Simulation summary

At the r2SCAN+U level, CuFeO2 (space group I213) shows a density of 3.75 g/cm³ and an energy above competing phases of 242 meV/atom. In the lab, CuFeO2 (delafossite, R-3m) shows a density of 5.52 g/cm³ (synthetic). According to r2SCAN+rVV10, Ga2TaTe5 (space group P-1) has a volume of 30.7 Å³ per atom. According to r2SCAN+rVV10, BiAl3Te3 (space group Cmc21) has a density of 4.99 g/cm³ and a cohesive energy of 3.40 eV/atom. At the r2SCAN+U+rVV10 level, BiNi2TiO6 (space group P31c) shows a density of 6.93 g/cm³. At the r2SCAN+U level, Mo2O5 (space group Cccm) shows a largest altermagnetic splitting of 1.03 eV, a mean altermagnetic splitting of 0.312 eV and a lead of the best altermagnetic order over the best other of 3.0 meV per magnetic atom. According to the learned potential PET-MAD, at its own relaxed structure and not DFT's, Sr3RuSb3 (space group P-1) has a volume in a learned potential, at its own relaxed structure of 31.56 Å³ per atom, a formation energy in a learned potential, at its own relaxed structures of -0.898 eV per atom and an energy above rivals in a learned potential, at its own relaxed structures of 111 meV per atom. At the r2SCAN level, Sr5CoP4 (space group Cmcm) shows a density of 3.30 g/cm³, an energy above competing phases of 78 meV/atom and a cohesive energy of 3.80 eV/atom. According to r2SCAN, BaHfWO6 (space group P-1) has a magnetic moment of 0.00 μB per atom. According to r2SCAN, the (111) surface of Fe3Si (space group Pm-3n) has a work function of 4.27 eV. According to r2SCAN+U, Cu4VO4 (space group P21/m) has a magnetic moment of 0.00 μB per atom. At the HSE06 level, LiSi2N3 (space group P61) shows a magnetic moment of 0.00 μB per atom. According to the learned potential PET-MAD, at its own relaxed structure and not DFT's, AlHfBO5 (space group P31) has a volume in a learned potential, at its own relaxed structure of 10.05 Å³ per atom, a formation energy in a learned potential, at its own relaxed structures of -3.097 eV per atom and an energy above rivals in a learned potential, at its own relaxed structures of 189 meV per atom. According to r2SCAN+rVV10, Ga2GeTe4 (space group P1) has a formation energy of -0.20 eV per atom. At the r2SCAN+rVV10 level, MgGeBi2 (space group P-3m1) shows a volume of 28.2 Å³ per atom. At the r2SCANh level, Cs2Mn2SnGeF6 (space group C2221) shows a magnetic moment of 0.00 μB per atom. According to r2SCAN+U, Cu2NiHfO6 (space group R3) has a density of 7.42 g/cm³ and an energy above competing phases of 151 meV/atom. At the r2SCAN level, La8CoPd7As8 (space group P-6m2) (without spin polarization) shows a volume of 22.2 Å³ per atom. According to r2SCANh, Zn7Fe2O10 (space group R3m) has a volume of 11.4 Å³ per atom. At the r2SCAN level, Cu2VO5 (space group P-1) (without spin polarization) shows a volume of 11.6 Å³ per atom. According to r2SCAN+rVV10, MgPdBi2 (space group Cmce) has a formation energy of -0.27 eV per atom. According to r2SCAN, SrSiN2 (space group I-42d) has a density of 4.55 g/cm³, an energy above competing phases of 58 meV/atom and a cohesive energy of 5.33 eV/atom. At the r2SCAN+rVV10 level, Rb2ZnCr2Se4 (space group P42/nnm) shows a volume of 26.8 Å³ per atom. According to r2SCAN+rVV10, LaAuS (space group Pnma) has a formation energy of -1.56 eV per atom. According to r2SCAN+U, spinel ZnCo2O4 has a formation energy of -1.44 eV per atom. According to r2SCAN, Y2TiAl (space group P21/m) has a magnetic moment of 0.06 μB per atom. According to r2SCAN, PdGeO4 (space group P2/m) has a formation energy of -1.09 eV per atom. At the r2SCAN level, Mo3C2H (space group P-6m2) shows a density of 8.83 g/cm³, an energy above competing phases of 55 meV/atom, a cohesive energy of 5.85 eV/atom and a states at Fermi level of 0.33 per eV per atom. According to r2SCAN, BaLaSbO5 (space group I4/mmm) has a density of 5.90 g/cm³, an energy above competing phases of 166 meV/atom and a cohesive energy of 5.44 eV/atom. At the r2SCAN level, Y2Fe2Al (space group Immm) shows a volume of 20.0 Å³ per atom. At the r2SCAN level, Mo2PdCu (space group P4mm) shows a density of 10.35 g/cm³, an energy above competing phases of 22 meV/atom, a cohesive energy of 4.85 eV/atom and a states at Fermi level of 0.58 per eV per atom. At the r2SCANh level, Ba2ZnSb2 (space group Ibam) shows a volume of 36.1 Å³ per atom. In the lab, it shows a volume of 35.37 Å³/atom (200 K, diffraction). According to r2SCAN+rVV10, RbTlGe2Te3 (space group P213) has a formation energy of -0.32 eV per atom.